First-principles data

formula & space group & case & method & remark & result & measured \\
\hline
Ni1 Pd1 S6 Sn2 & Cm & cell parameters taken from PdPtSn₂S₆ & r2SCAN+rVV10 & - & directional harmonic mean hole mass ⟨1/mh*⟩⁻¹ 2.394 m_e & - \\
Fe2 Ni3 Pd1 Re4 & P4mm & - & DFT (LDA) & - & calculated bandgap 0.00 eV & - \\
SnO & Pca21 & - & DFT-HSE06 & - & calculated lowest direct bandgap 2.819 eV; directional harmonic mean hole mass ⟨1/mh*⟩⁻¹ 0.759 m_e; median energy of optical transitions 5.042 eV & SnO (P4/nmm): smallest direct gap = 2.5 eV \\
Mg4 S3 Te3 Zn2 & P3m1 & cell parameters taken from Cd₄Zn₂S₃Te₃ & DFT-PBEsol & - & bulk modulus B 41 GPa & - \\
N1 V2 Zr1 & Cmmm & at p = 10 GPa & DFT-PBEsol & - & average volume per atom 12.4 A^3/atom & - \\
Li2TeF6 & P312 & - & WC & - & calculated bandgap 3.50 eV & - \\
Ca3 Ge1 Si1 Sr1 & P1 & - & DFT-r2SCAN & - & directional harmonic mean hole mass ⟨1/mh*⟩⁻¹ 0.469 m_e; energy relative to the Pm ordering -0.225 meV per atom & - \\
ordered Si₀.₅Ge₀.₂₅Sn₀.₂₅ & P2/m & (010)-plane biaxial strain: +1% & DFT-r2SCAN & - & d_max from Ge to its first coordination shell 2.571 angstrom; out-of-plane strain normal to (010) -0.579 % & - \\
SrO2 & Pnma & -1.6% biaxial strain in the (001) plane & TPSSh & - & calculated lowest direct bandgap 4.403 eV; median energy of optical transitions 11.25 eV & - \\
neptunium (Np) & P4/nmm & (001)-plane biaxial strain: +1% & DFT-r2SCAN & - & unit-cell parameter a 4.616 angstrom; c-axis lattice parameter 3.445 angstrom; crystal density 21.45 g/cm3; average nearest-neighbor distance ⟨dNN⟩ 2.537 angstrom; shortest Np–neighbor distance in the first coordination shell 2.537 angstrom; d_max from Np to its first coordination shell 2.537 angstrom & unstrained Np (β (Ad), P4/nmm): a = 4.9, c = 3.39 Å (form stable at 278-540 C); unstrained Np (β, tetragonal, P4/nmm): density = 19.36 g/cm³ (phase stable 553-850 K) \\
ordered MgSb₀.₅As₁.₅ & Cmc2₁ & - & DFT-PBEsol & - & average volume per atom 27.5 A^3/atom & - \\
Ag2 Au1 Te2 & C2/m & - & DFT-PBEsol & - & ΔEf 0.03 eV atom⁻¹ & - \\
As1 In1 Mg1 Se1 & R3m & - & DFT-PBEsol & - & elastic tensor component C33 82.81 GPa; elastic tensor component C44 15.81 GPa; Poisson's ratio (Voigt–Reuss–Hill average) 0.326; longitudinal acoustic velocity (polycrystalline average) 4.173 km s⁻¹; S-wave velocity of the polycrystalline material 2.120 km s⁻¹; Debye temperature from elastic constants 234.6 K & - \\
Zr3TaPt4Pd8 & I4/mmm & - & GAM & - & average volume per atom 16.6 A^3/atom & - \\
Ag1 Ni2 Sn1 & Ama2 & at p = 8 GPa & DFT-r2SCAN & - & calculated bandgap 0.00 eV & - \\
Cr1 In1 Te4 & P2/m & -4.5% [010] uniaxial strain, lateral dimensions fixed & DFT-r2SCAN & - & DOS near EF (about ±0.4 eV) 0.412 states/eV per atom; largest local spin magnetic moment μ_spin 2.678 μB & - \\
Ge1 Mn1 Mo1 V1 & F4̄3m & - & SOGGA & not the ground state & net spin moment 0.17 μB per atom & - \\
Br1 F3 Tl4 & Pmmm & - & DFT-PBEsol & - & conduction-band effective mass 0.33 m_e & - \\
AuCd-type MoIr & - & - & OFR2 & - & average volume per atom 14.6 A^3/atom & volume = 14.64 Å³/atom (diffraction) \\
N5 O2 Ta2 Y3 & I4/mmm & - & MACE-MPA-0 (machine-learned potential) & - & lowest zone-center optical phonon frequency (negative if imaginary) -145.5 cm⁻¹ & - \\
Bi1 Cl6 K1 Mn1 & P312 & alternating spin-up and spin-down (101̄0) planes & BEEF-vdW & - & net spin moment 0.00 μB per atom & - \\
Al1 N2 Ti3 & P6₃/mmc & - & HSEsol & without LO-TO splitting & top zone-centre optical mode 599 cm⁻¹ & - \\
Mg1 Pt2 Sc3 & P4/mmm & - & DFT-PBEsol & - & DOS near EF (about ±0.2 eV) 0.719 states/eV per atom & - \\
C4 Hf2 Mo1 Nb3 & P3m1 & - & DFT-PBEsol & - & average volume per atom 13.4 A^3/atom & - \\